When MgO2Zn (space group Cm, #8) (-3% biaxial strain parallel to (001)) is calculated with PET-MAD-S 1.6+D3(BJ) (machine-learned potential), the atomic volume is 11.3 Å^3/atom.

We ran PET-OMat-S+D3(BJ) (machine-learned potential) on HfO8Si2Zr (space group Amm2, #38) (at 1.5 gigapascals) and found that its atomic volume is 10.8 Å^3/atom.

We ran SevenNet-0 (machine-learned potential) on Ga2InN3 (space group Cm, #8) and found that its atomic volume is 13.1 Å^3/atom.

When PbLi2Sn (space group Fm-3m) is calculated with LDA, the atomic volume is 20.2 Å^3/atom.

We ran EAM (force field) on L10 CuNi and found that its atomic volume is 11.6 Å^3/atom.

When rock salt silver bromide (at 4 gigapascals) is calculated with PBEsol+D3, the atomic volume is 21.0 Å^3/atom. In experiments on AgBr (Fm-3m) at ambient pressure, the volume is 24.07 Å³/atom (diffraction).

When Gd2CuO4 (gadolinium cuprate) (space group I4/mmm, #139) is calculated with GGA-PBEsol, the atomic volume is 12.5 Å^3/atom. In experiments on Gd2CuO4 (I4/mmm), the volume is 12.85 Å³/atom (diffraction).

When half-Heusler PtSbSc is calculated with LDA, the atomic volume is 20.6 Å^3/atom.

We ran vdW-DF-C09 on tetradymite-type Sb2SeTe2 (space group R-3m, #166) (+0.8% biaxial strain parallel to (0001)) and found that its atomic volume is 31.0 Å^3/atom. In experiments on unstrained Sb2SeTe2 (R-3m), the volume is 30.32 Å³/atom (302 K, diffraction).

When HfTaTe6V (space group P3m1, #156) is calculated with PBE+D3(BJ), the atomic volume is 25.7 Å^3/atom.

When AlLa2O6Ru (space group P4/mmm, #123) is calculated with GGA-PBE, the atomic volume is 11.8 Å^3/atom.

When orthorhombic yttrium nickelate perovskite is calculated with GGA-PBE, the atomic volume is 10.8 Å^3/atom.

We ran GGA-PBEsol on R8 germanium and found that its atomic volume is 20.6 Å^3/atom. When Ge (Fd-3m) is measured, the volume is 22.64 Å³/atom (298 K, diffraction).

We ran GGA-PBEsol on WTi3Si2Ge2 (space group Pm) and found that its atomic volume is 15.0 Å^3/atom.

When BaTe3Zr (space group P63/mmc, #194) is calculated with GGA-PBEsol, the atomic volume is 33.9 Å^3/atom.

When Ir2NbO8Ti (space group Cmmm, #65) (at 8 gigapascals) is calculated with GGA-PBE, the atomic volume is 10.9 Å^3/atom.